Computed values

monoclinic IrO$_{4}$Sc in P2$_{1}$/c, #14 / DFT (r2SCAN) / maximum on-site magnetic moment 0.68 μ_B / magnetization 0.00 T / magnetic energy difference ΔE = E$_{other}$ − E$_{FM}$ (lowest-energy other order) -47 meV per magnetic atom
SmCoC$_2$ in Cc / r2SCAN+rVV10 (remark: 4f moments left out; the magnetic order is undecided) / maximum on-site magnetic moment 0.29 μ_B / magnetization 0.00 T / absolute DOS spin polarization at E$_{F}$ 0.00 % / magnetic energy difference ΔE = E$_{other}$ − E$_{FM}$ (lowest-energy other order) -3 meV per magnetic atom
triclinic Ca$_{8}$Co$_{7}$InLa$_{8}$Nb$_{8}$O$_{48}$ in P1, #1 / r2SCAN+U / maximum on-site magnetic moment 2.62 μ_B / magnetization 0.02 T / magnetic energy difference ΔE = E$_{other}$ − E$_{FM}$ (lowest-energy other order) -4 meV per magnetic atom
orthorhombic Gd$_{3}$Pd$_{5}$ in Cmcm, #63 / DFT (PBEsol) (remark: the magnetic order is undecided) / maximum on-site magnetic moment 6.95 μ_B / magnetization 0.53 T / absolute DOS spin polarization at E$_{F}$ 0.00 % / magnetic energy difference ΔE = E$_{other}$ − E$_{FM}$ (lowest-energy other order) -7 meV per magnetic atom
orthorhombic Co$_{5}$Sc$_{6}$ in Immm, #71 / DFT (r2SCAN) / maximum on-site magnetic moment 1.21 μ_B / magnetization 0.00 T / absolute DOS spin polarization at E$_{F}$ 0.00 % / magnetic energy difference ΔE = E$_{other}$ − E$_{FM}$ (lowest-energy other order) -45 meV per magnetic atom
tetragonal Ag$_{8}$CoCu$_{8}$Ge$_{8}$Hg$_{7}$S$_{32}$ in I$\bar{4}$, #82 / DFT (r2SCAN) / maximum on-site magnetic moment 2.34 μ_B / magnetization 0.00 T / magnetic energy difference ΔE = E$_{other}$ − E$_{FM}$ (lowest-energy other order) -1 meV per magnetic atom
monoclinic AlO$_{24}$Pb$_{7}$Ti$_{8}$ in Cm, #8 / B3LYP / maximum on-site magnetic moment 0.59 μ_B / magnetization 0.00 T
triclinic Na$_{4}$Ni$_{5}$O$_{10}$ in P$\bar{1}$, #2 / r2SCAN+U (remark: the magnetic order is undecided) / maximum on-site magnetic moment 1.66 μ_B / magnetization 0.00 T / magnetic energy difference ΔE = E$_{other}$ − E$_{FM}$ (lowest-energy other order) -4 meV per magnetic atom
olivine FeO$_{4}$P / r2SCAN+U / maximum on-site magnetic moment 3.97 μ_B / magnetization 0.00 T / magnetic energy difference ΔE = E$_{other}$ − E$_{FM}$ (lowest-energy other order) -56 meV per magnetic atom [measured: ordered moment 4.15 μB (for Fe, at 2 K, by neutron diffraction, on a powder)]
UNiAs2 in P4/nmm / DFT (PBEsol) / maximum on-site magnetic moment 1.49 μ_B / magnetization 0.00 T / absolute DOS spin polarization at E$_{F}$ 0.00 % / magnetic energy difference ΔE = E$_{other}$ − E$_{FM}$ (lowest-energy other order) -34 meV per magnetic atom
Cr3GaC2 in P63/mmc / DFT (r2SCAN) / maximum on-site magnetic moment 1.86 μ_B / magnetization 0.41 T / absolute DOS spin polarization at E$_{F}$ 13 % / magnetic energy difference ΔE = E$_{other}$ − E$_{FM}$ (lowest-energy other order) -37 meV per magnetic atom
monoclinic CuMg$_{5}$O$_{6}$ in C2/m, #12 / r2SCAN+U+rVV10 / maximum on-site magnetic moment 0.71 μ_B / magnetization 0.00 T / magnetic energy difference ΔE = E$_{other}$ − E$_{FM}$ (lowest-energy other order) -3 meV per magnetic atom